Simulation summary

Within r2SCAN, Nb2InC MAX phase is found to have a heat of formation of -0.53 eV atom⁻¹.
Fe5Ni (space group P-3m1) was studied in r2SCAN, where its V/N equals 11.6 Å3/atom.
The (211) surface of Nb5Si3 (space group I4/mcm) was studied in r2SCAN, where its WF equals 4.25 eV.
Within HSE06, La4Ti3O12 (space group R-3) is found to have a κL along a at 300 K (HSE06, BTE) of 2.67 W/m-K, a phononic thermal conductivity κph parallel to the crystallographic b axis at 300 K from the BTE at the HSE06 level of 2.67 W/m-K, a lattice thermal conductivity along the c axis at 300 K (BTE, HSE06) of 2.40 W/m-K, a κ-weighted median phonon MFP (HSE06, BTE, 300 K) of 19.6 nm, an isotropic average of κl at 300 K in the absence of isotopic disorder (HSE06 Boltzmann transport calculation) of 2.58 W/m-K and a 4-phonon scattering normalised by total scattering for heat-transporting modes at 300 K (phonon Boltzmann equation, HSE06 hybrid DFT) of 12.7 %.
Within Boltzmann equation in the hybrid HSE06, YVO4 (space group I41/amd) is found to have a relative coherence contribution to the lattice thermal conductivity at 300 K (BTE, HSE06) of 5.00 %, a lattice thermal conductivity anisotropy ratio κ_max/κ_min at 300 K (BTE, HSE06) of 1.48, a lattice thermal conductivity along the least conductive direction at 300 K (BTE, HSE06) of 7.68 W/m-K, a mean relative phonon linewidth at 300 K (BTE, HSE06) of 1.90 % and a Tr(κph)/3 at 300 K at the HSE06 level of 8.91 W/m-K. In experiments on it, the thermal conductivity is 7 W/(m K) (single crystal, along a, undoped, approximate literature average).
Within r2SCAN, ZrRhCu(112) surface (space group P4/nmm) is found to have a WF of 3.92 eV.
Within HSE06, ErCl3 (space group P63/mmc) (remark: 4f levels left out) is found to have a calculated band gap Eg of 4.65 eV.
rocksalt LiBr was studied in r²SCAN+rVV10, where its net magnetization equals 0.00 Bohr magnetons per atom.
Within r2SCAN, LaAgTe2 (space group P3m1) is found to have a calculated band gap Eg of 1.70 eV.
Pb3Bi2Se6 (space group R-3m) (scheme: MBD-FI, parts: layers) was studied in HSE06+MBD-FI, where its interlayer binding energy (HSE06+MBD-FI) equals 11.1 meV Å⁻².
YBi3Se6 (space group R-3) was studied in HSE06, where its calculated band gap Eg equals 1.87 eV.
Within PBEsol, Ti6SnSb (space group Pm-3) is found to have a net magnetization of 0.00 Bohr magnetons per atom.
Nb3Rh7 (space group C2/m) was studied in r2SCAN, where its net magnetization equals 0.00 Bohr magnetons per atom.
Zn5TeSe4 (space group P3m1) (start: r²SCAN, carriers: electrons) was studied in G₀W₀@r²SCAN, where its G0W0 electron effective mass along the lightest direction equals 0.14 m₀, its me* (G0W0, heaviest direction) equals 0.15 m₀, its assured electron density-of-states effective mass (G0W0) equals 0.14 m₀, its electron complexity factor (G0W0) equals 1 and its assured G₀W₀ conduction-band complexity factor equals 1.
chalcopyrite ZnGeP2 (space group I-42d) was studied in r²SCAN+rVV10, where its phonon thermal conductivity κph in the direction where it is highest, from the Boltzmann equation with r2SCAN at 300 K equals 44.24 W/m-K.
NdBrF2 (space group R-3m) was studied in the Bethe-Salpeter equation (on r²SCAN's bands), where its Eb^BSE (lowest singlet exciton) equals 0.995 eV, its exciton singlet–triplet splitting equals 220.7 meV, its lowest bright exciton oscillator strength for optimally polarised light equals 10.8 per nm³, its total oscillator strength density of the lowest-lying bright exciton equals 7.17 per nm³, its splitting between the lowest singlet and the first non-dark singlet equals 0.000 meV and its first bright exciton energy above S1 equals 0.000 meV.
Within HSE06, SrBi2O6 (space group P-31m) is found to have a V/N of 15.9 Å3/atom. Measurements on it find a volume of 15.77 Å³/atom (diffraction).
Ba2SbCl (space group R-3m) was studied in HSEsol, where its net magnetization equals 0.00 Bohr magnetons per atom.
kieserite-type CoSeO4·H2O was studied in r²SCAN+rVV10, where its largest atomic magnetic moment equals 2.56 μ_B, its μ0M equals 0.00 T and its energy by which FM order is favored over the best competing order equals -12 meV per magnetic atom.
Within r2SCAN, Al2Ir2O7 (space group I-4m2) is found to have a heat of formation of -1.58 eV atom⁻¹.
perovskite CaMnO3(121) surface (space group Pnma) was studied in r²SCAN+U+rVV10, where its surface energy σ equals 1.61 J m⁻².
Sr2Ga2I(0001) surface (space group P63/mmc) was studied in r²SCAN+rVV10, where its WF equals 3.38 eV.
Within AMSET without the carriers' screening of phonons (r²SCAN's bands fitted to HSE06's, with spin-orbit coupling), ottemannite Sn2S3 (space group Pnma) (temperature: 300, bands: hse06, carriers: electrons, doping: 19) is found to have an AMSET electron drift mobility at T = 300 K of 34 cm²/(V s), an AMSET-calculated n-type mobility at 300 K along the axis with the second-highest mobility of 36 cm²/(V s), a fraction of electron scattering due to polar phonons in the pure crystal at 300 K of 94 %, a 1/τ_POP (electrons, pure crystal, 300 K) of 88.6 per ps, an AMSET carrier mobility at an n-type doping level of 10¹⁹ cm⁻³ and T = 300 K of 28 cm²/(V s) and an electrical conductivity at an electron concentration of 10¹⁹ cm⁻³ and 300 K (AMSET) of 45 S/cm.
WMn2B4(114) surface (space group Immm) was studied in r2SCAN, where its surface energy σ equals 2.16 J m⁻².
Within Boltzmann equation in r²SCAN, CuMg2GaSe4 (space group I-42m) is found to have a wave-like tunneling fraction of the lattice thermal conductivity at 300 K from the Boltzmann transport equation with r2SCAN of 2.08 %, a r2SCAN Boltzmann-transport lattice thermal conductivity anisotropy (highest/lowest direction) at 300 K of 1.08, a r2SCAN phonon thermal conductivity κph in the direction of poorest heat conduction at 300 K of 5.46 W/m-K, a mean ratio of phonon line width to phonon frequency at 300 K (DFT-BTE, r2SCAN) of 1.63 % and a lattice thermal conductivity (κxx + κyy + κzz)/3 at 300 K (r2SCAN, BTE) of 5.74 W/m-K.
Na4TiO4 (space group P-1) was studied in Meep, on r²SCAN with the gap of HSE06, where its flat-lens zone efficiency at λ = 633 nm equals 12.6 %.
Within r2SCAN, AgMgGaTe3 (space group C2221) (temperature: 300, grain: 20) is found to have a c-axis lattice thermal conductivity at 300 K from the Boltzmann transport equation with r2SCAN of 2.18 W/m-K.
Within r²SCAN with independent particles and HSE06's gap, where absorption reaches 1 per μm, Te2Se (space group P63mc) (remark: by direct transitions alone, 0.14 eV above the indirect gap) is found to have an absorption onset (α = 1 μm⁻¹) of 0.73 eV.
Rb2TeS4 (space group P21/c) was studied in HSE06, where its heat of formation equals -0.62 eV atom⁻¹.
Within r2SCAN, ZnAl5O8 (space group F-43m) is found to have a V/N of 9.6 Å3/atom.
BaBe3O4 (space group P-62c) was studied in HSE06, where its net magnetization equals 0.00 Bohr magnetons per atom.
AgCd2GaS4 (space group I-42m) was studied in HSE06, where its V/N equals 23.6 Å3/atom. Experiment gives AgCd2GaS4 (Pmn21) a volume of 23.30 Å³/atom (293 K, diffraction).